Computed values

1. Au3Cu, (111) film, thickness of about 9 Å, with substitution of the outermost Au by Hg: PBE vacuum work function 4.4 eV
2. Rb2MnTe2 [C2/c]: RPBE maximum atom-resolved spin moment 4.368 μ_B
3. inverse spinel Cd2SnO4 [No. 74], fluorine atom occupying an oxygen lattice site (next to 3 Cd and 1 Sn), 1/16 substitution: SevenNet-0 (machine-learned potential) energy of substitution -1.0 eV
4. LiCuO [No. 139], (110) surface plane, 6.0 Å thin film: PBE average nearest-neighbour interatomic distance 1.892 angstrom, distance between the top and bottom atomic planes of the slab 4.053 angstrom, minimum interatomic distance 1.847 angstrom
5. spinel MgIn2O4 [No. 227]: AM05 atomic volume 13 Å^3/atom
6. cubic perovskite CsMgF3, indium atom occupying a magnesium lattice site, with 25% indium: PBEsol calculated largest eigenvalue gap in the neighborhood of the Fermi level 3.187 eV, calculated energy of the lowest unoccupied state relative to the highest occupied state 0.000 eV
7. wurtzite SiGe [P63mc]: PBEsol (remark: doubtful: it includes the strain energy of another functional's geometry) ΔHf 0.0 eV/atom
8. YLu2ScO6 [No. 146]: PBEsol mass density 6.857 g/cm3, average nearest-neighbour interatomic distance 2.142 angstrom, unit-cell parameter a 5.620 angstrom, c lattice constant 15.40 angstrom, average distance from Sc to its 6 nearest neighbors 2.151 angstrom, average distance from Lu to its 6 nearest neighbors 2.223 angstrom
9. InTe, (110) film, thickness of about 11 Å, with substitution of the outermost In by Ge: PBE vacuum work function 4.5 eV
10. La2Co3 [Cmce]: PBEsol magnetization M 0.3 Bohr magnetons per atom
11. InGaTe2, sheet: PBEsol average in-plane Young's modulus of the sheet 49.03 N/m
12. BiSbSeTe2 [No. 6], sheet, 2 layers thick: LDA calculated Eg 0.4 eV
13. RuIrW2O10 [No. 8]: PBE (remark: doubtful) ΔH_mix relative to IrWO5 (Amm2) and RuWO5 (Amm2) -13.85 meV atom⁻¹
14. Ti5C2N3 [I4/mmm], Hf substituting for Ti (next to 2 C and 4 N), 20% Hf: PW91 DOS near EF (about ±0.4 eV) 0.318 states/eV per atom
15. TaWSe4 [No. 187], neutral vacant tantalum site, relative to the pure elements, supercell of 24 atoms: SevenNet-l3i5 (machine-learned potential) (remark: doubtful: it includes the strain energy of another functional's geometry) formation energy E_f 3.4 eV
16. PdNiGeSi [No. 26], (010) surface plane, 12.1 Å thin film: PBE average nearest-neighbour interatomic distance 2.374 angstrom, distance between the top and bottom atomic planes of the slab 10.79 angstrom, minimum interatomic distance 2.341 angstrom
17. pyrite CuS2, (001) surface plane, 5.8 Å thin film: r²SCAN+D4 vacuum work function 5.5 eV
18. ilmenite-type MgGeO3 [R-3], (0001) surface, 13.9 Å film: HSE06@PBE calculated Eg 5.3 eV [observed: bulk MgGeO3 (Pbca): optical gap 5.68 eV (polycrystal, 295 K, diffuse reflectance)]
19. TaNbP2 [Imm2], (100) surface, 5.0 Å film: PBE average nearest-neighbour interatomic distance 2.505 angstrom, distance between the top and bottom atomic planes of the slab 3.712 angstrom, minimum interatomic distance 2.493 angstrom
20. Bi4S4ICl3 [No. 6]: SevenNet-0+D3(BJ) (machine-learned potential) ΔHf -0.8 eV/atom
21. WMo2N3 [No. 187], (11-20) surface plane, 7.1 Å thin film: PBEsol E_surf 2.3 J m⁻²
22. Cd5S4Se [No. 44], (100) surface plane, 6.2 Å thin film: r²SCAN ionisation energy 6.0 eV
23. CuAgCl2 [No. 115]: PBE mass density 4.291 g/cm3, average nearest-neighbour interatomic distance 2.422 angstrom, average distance from Cu to its 4 nearest neighbors 2.355 angstrom, average distance from Ag to its 4 nearest neighbors 2.621 angstrom
24. HfSSe, neutral vacant selenium site in a sheet, supercell of 36 atoms: PBE vacuum work function 4.8 eV